Calculated properties

LDA gives boron nitride (F4̄3m) (ε_biax = -1% in the (111) plane) a theoretical direct band gap of 8.704 eV. Measurements on BN (hexagonal (h-BN), P63/mmc) find a smallest direct gap of 6.45 eV (film, doped, 300 K, photocurrent excitation spectroscopy).
HSE06 gives magnesium orthotitanate (Imma) (ε_biax = -0.8% in the (010) plane) a theoretical direct band gap of 5.176 eV, a strain energy of 1.451 meV atom⁻¹ and an average in-plane normal stress (+ tensile, − compressive) of -2.427 GPa.